DFT results

Within GGA-PBEsol, the (100) surface of orthorhombic Cu1 Ir1 Mg3 (#63) (4.4 Å film) is found to have a work function φ of 3.46 eV.
A film with its surfaces parallel to the (010) planes of Ca1 O3 Zr1 (about 10 Å thick (on the ordered crystal's own axes), with Sr for the outermost Ca) was studied in HISS, where its computed minimum direct band gap equals 2.707 eV.
Within r²SCAN+rVV10, Pb5SnSe6 (Amm2) is found to have an electron effective mass m* of 0.19 m₀.
Within LDA, the neutral Se_S defect (site 1 of 3) in trigonal Hf2 S3 Se3 Sn1 (#156) (63-atom cell, from the pure elements) (remark: doubtful: it includes the strain energy of another functional's geometry) is found to have an energy of formation of 0.50 eV.
In the lab, Ge1 Mg2 O4 (Fd-3m) shows a volume of 10.01 Å³/atom (diffraction). orthorhombic Ge1 Mg2 O4 (#55) was studied in LDA, where its V/N equals 9.4 Å3/atom.
Within r²SCAN+rVV10, TaVO5 (Pnma) is found to have a formation energy from the elements of -2.83 eV/atom.
Within r²SCAN+rVV10, a neutral Hg-on-Cd antisite in CdHgSeTe (R3m) (28-atom cell, from the pure elements) (remark: doubtful: it includes the strain energy of another functional's geometry) is found to have an energy of formation of 0.78 eV.
Within r²SCAN, the Ag_Au defect (7-fold site) in trigonal Au2 Ge2 Sc1 Y1 (#156) (1 in 8) is found to have a lattice constant a of 4.377 Å, a lattice constant c of 7.154 Å, an average distance from the dopant site to its 7 nearest neighbors of 2.755 Å and a change in average atomic volume of 0.101 %.
MgZn3STe3 (Amm2) was studied in HSE, where its computed energy gap equals 1.40 eV.
The neutral V_Sn defect (site 3 of 6) in monoclinic Ge3 Si1 Sn6 (#8) (30-atom cell) was studied in SCAN+rVV10, where its DOS near E_F (about ±0.4 eV) equals 0.263 states/eV per atom.
The neutral Si_i defect in monoclinic Fe1 Sc2 Si1 Sn1 (#12) (30-atom cell, from the pure elements) was studied in r²SCAN (remark: doubtful: it includes the strain energy of another functional's geometry), where its energy of formation equals 1.78 eV.
The (010) surface of La3Co2Ga3 (C2/m) (8.7 Å film) was studied in MACE-MPA-0 (machine-learned potential), where its surface formation energy equals 1.23 J m-2.
Al substituting for Si in YRh4Si2 (P42/mnm) (1 in 8) was studied in HSE (remark: doubtful: it includes the strain energy of another functional's geometry), where its energy of substitution equals 0.69 eV.
The (11-20) surface of CrN2 (P-6m2) (5.4 Å film) was studied in GGA-PBEsol, where its surface formation energy equals 3.13 J m-2.
Within PET-OMat-S (machine-learned potential), orthorhombic Fe1 In1 Ir2 O7 (#74) (remark: not the ground state) is found to have a V/N of 11.6 Å3/atom.
The Zr_Y defect (next to 12 Si) in hexagonal Rh1 Si3 Y2 (#194) (1 in 8) was studied in HSE, where its DOS near E_F (about ±0.4 eV) equals 0.234 states/eV per atom.
tetragonal Al2 S1 Si1 (#122) was studied in SCAN+rVV10, where its computed energy gap equals 1.39 eV.
Within GGA-PBEsol, tetragonal As1 B2 P1 (#115) is found to have a median optical excitation energy of 5.702 eV and a mixing energy relative to BP and BAs in the F-43m structure of 14.39 meV/atom.
An ultrathin sheet of rhombohedral Bi2 Se2 Te1 (#160) (2 layers) was studied in PBEsol+D3 (remark: doubtful), where its electron affinity equals 4.61 eV.
triclinic Ca4 Ge1 Se2 Te3 (#1) was studied in r²SCAN, where its V/N equals 29.6 Å3/atom.
The (110) surface of cubic Al2 Cu1 Ru1 (#225) (10.5 Å film) was studied in HSE, where its DOS near E_F (about ±0.2 eV) equals 0.317 states/eV per atom.
A neutral La vacancy in LaRhSiN (P4/nmm) (32-atom cell) was studied in HISS, where its DOS near E_F (about ±0.4 eV) equals 0.250 states/eV per atom.
chalcopyrite AgAlS2 was studied in GGA-PBEsol, where its second-order elastic constant C44 equals 25.11 GPa, its polycrystalline Poisson's ratio ν (Hill average) equals 0.372, its longitudinal wave velocity of the polycrystalline aggregate equals 5.077 km s⁻¹, its transverse wave speed c_T in a polycrystalline solid equals 2.291 km s⁻¹ and its Debye characteristic temperature from elastic data equals 280.0 K.
Within HSE, the (100) surface of orthorhombic Co1 H3 Lu1 (#63) (5.3 Å film) is found to have a computed energy gap of 0.00 eV.
tetragonal Ni2 Rh1 Zn3 (#123) was studied in r²SCAN, where its DOS near E_F (about ±0.4 eV) equals 0.382 states/eV per atom.
The (100) surface of CaBiO2I (I4mm) (9.9 Å film) was studied in HISS+SOC, where its computed minimum direct band gap equals 1.192 eV.
A neutral F vacancy (site 1 of 2) in Cs5F4Cl (C2/m) (30-atom cell, from the pure elements) was studied in r²SCAN (remark: doubtful: it includes the strain energy of another functional's geometry), where its energy of formation equals 6.25 eV.
Ga substituting for Au in Zr2AuAl2 (C2/m) (1 in 6) was studied in HSE, where its DOS near E_F (about ±0.4 eV) equals 0.415 states/eV per atom.
The Ce_Nb defect (4-fold site) in gamma-Nb4N3 (#139) (5% Ce) was studied in r²SCAN, where its DOS near E_F (about ±0.4 eV) equals 0.448 states/eV per atom.
Within HSE, a neutral Sr-on-Ba antisite in Ba2SrNBi (P4/mmm) (30-atom cell, from the pure elements) (remark: doubtful: it includes the strain energy of another functional's geometry) is found to have an energy of formation of -0.10 eV.
Within r²SCAN, the neutral Pt_Co defect in tetragonal Co1 Pt4 (#139) (25-atom cell) is found to have an average outward relaxation of the first-neighbor shell around the defect of 0.043 Å and a largest displacement of a host atom of 0.053 Å.
Within vdW-DF2, the (11-20) surface of rhombohedral Mg1 Sc2 Se1 (#166) (9.0 Å film) is found to have a work function φ of 3.58 eV.